Computed values

As measured, Si (Fd-3m) at ambient pressure has a smallest direct gap of 3.5 eV (298 K, at zone centre). At the PBE0@PBE level, type-VIII clathrate Si (under 0.5 GPa pressure) shows a calculated smallest direct gap of 2.648 eV.
According to RPBE, MnFe3Co4 (space group Cm) (+2.4% biaxial strain in the (001) plane) has a density of states within about 0.2 eV of the Fermi level of 0.797 states/eV per atom, a spin polarisation near the Fermi level of -37.67 % and a largest spin moment on one atom of 2.887 μB.
According to PET-MAD-S 1.6 (machine-learned potential), Cl1 H1 Na2 (space group R-3m) has a bulk modulus of 22 GPa.
According to MACE-MPA-0 (machine-learned potential), SrMnSi2 (space group I4/mmm) has a formation energy of -0.21 eV/atom.
Experiment gives In0.5Al0.5N (alloy, wurtzite, P63mc) an optical gap of 2.56 eV (film, sputtered on sapphire, degenerate n-type 10^20-10^21 cm-3, Burstein-Moss shifted). At the PBE0@PBE level, ordered In0.5Al0.5N (space group P3m1) shows a calculated smallest direct gap of 1.859 eV.
According to PBEsol, Ag1 Cl2 Cu1 (space group R-3m) (remark: without LO-TO splitting) has a highest zone-center phonon frequency of 218 cm-1.
At the r2SCAN level, F6 Ni1 Pd2 (space group Cmce) shows a net magnetic moment of 0.22 μB/atom.
As measured, N1 Sc1 (Fm-3m) has a volume of 11.46 Å³/atom (diffraction). According to r2SCAN, N1 Sc1 (space group Fm-3m) has a volume of 11.5 Å³/atom.
According to PET-OMat-S (machine-learned potential), Co3 Ir3 W2 (space group Amm2) has a bulk modulus of 299 GPa.
According to MACE-MPA-0 (machine-learned potential), Ga1 In1 La2 Ni8 (space group P-6m2) has a bulk modulus of 121 GPa.
According to PBE, zinc-blende CdO (+2% (110) biaxial strain) has an energy relative to the unstrained cell of 4.713 meV/atom and a mean in-plane stress, positive in tension of 2.332 GPa.
At the PET-OMat-S (machine-learned potential) level, half-Heusler MgAuSn shows a longitudinal speed of sound in a polycrystal of 3.052 km/s, a transverse speed of sound in a polycrystal of 1.111 km/s and an elastic Debye temperature of 131.9 K.
Experimentally, Mg2Ge (Fm-3m) has a density of 3.08 g/cm³ (antifluorite) and a = 6.38 Å (300 K). According to r2SCAN, cubic Mg2Ge has a density of 3.110 g/cm³, a mean distance to the nearest neighbour of 2.760 Å, a lattice constant a of 6.374 Å and a mean distance from the Ge site to its 8 nearest neighbours of 2.760 Å.
According to MACE-MPA-0 (machine-learned potential), O3 Sc1 Y1 (space group Cm) has a volume of 13.9 Å³/atom.
According to PBEsol, O6 Pb2 Ti1 Zr1 (space group Pmm2) (starting from the Pm structure) has a volume of 13.6 Å³/atom.
At the vdW-DF-C09 level, Ba1 P1 Pt1 (space group P2_13) (under uniaxial strain of -3% in the [111] direction) shows a density of states within about 0.4 eV of the Fermi level of 0.399 states/eV per atom.
At the PBEsol level, C1 Hf1 Si1 V1 (space group R3m) shows a net magnetic moment of 0.09 μB/atom.
Experimentally, La1 Lu1 O3 (perovskite, Pnma) has an optical gap of 5.6 eV. According to PBEsol, La1 Lu1 O3 (space group P6_3/mmc) has a calculated smallest direct gap of 3.175 eV.
According to PBEsol, Ge1 Hf1 O8 Ti2 (space group P2) has a density of 5.575 g/cm³, a mean distance to the nearest neighbour of 1.920 Å, a lattice constant a of 5.357 Å, a lattice constant b of 5.362 Å, a lattice constant c of 5.603 Å and a β of the conventional cell of 118.5 °.
At the SevenNet-0 (machine-learned potential) level, K3AgCr2O8 (space group P-3m1) shows a volume of 17.1 Å³/atom.
According to PBEsol, EuZn3 (space group Fm-3m) has a volume of 18.2 Å³/atom.
According to r2SCAN, Si4 Ti1 V1 (space group P2/c) has a density of states within about 0.4 eV of the Fermi level of 0.359 states/eV per atom.
According to PBEsol, Hf1 N6 Ti3 Zr2 (space group C2/m) (-0.5% (001) biaxial strain) has a calculated band gap of 0.00 eV.
At the rSCAN level, L12 ScPt3 (space group Pm-3m) shows a density of states within about 0.2 eV of the Fermi level of 0.665 states/eV per atom and a mean Fermi velocity of 4.018 10⁵ m/s.
At the r2SCAN level, Sr2RuO2S2 (space group Imm2) (+1% biaxial strain in the (001) plane) shows a volume of 18.5 Å³/atom.
According to PBEsol, LiSi (space group Immm) has a density of states within about 0.2 eV of the Fermi level of 0.187 states/eV per atom and a mean Fermi velocity of 6.672 10⁵ m/s.
According to MACE-MPA-0 (machine-learned potential), Hf1 Mg1 O7 Si2 (space group C2) has a volume of 11.8 Å³/atom.
At the PBE level, Hf2 O8 Ti1 V1 (space group Cmm2) shows a calculated band gap of 0.00 eV.
According to PBEsol, Au2 Bi1 Sn1 (space group P-6m2) has a lowest optical phonon at the zone centre (negative if imaginary) of 56.17 cm⁻¹.
According to PBEsol, Co1 Mn1 (space group R-3m) (cell parameters taken from CoAl) has a net magnetic moment of 1.92 μB/atom.
At the PBE level, ordered Hf0.75Zr0.25O2 (space group Amm2) (under uniaxial strain of -1% in the [001] direction) shows a calculated band gap of 4.31 eV.
At the PBEsol level, Rb4 Se4 Ti1 (space group P-43m) shows a lowest optical phonon at the zone centre (negative if imaginary) of 27.60 cm⁻¹ and a mean electronic relative permittivity of 3.958.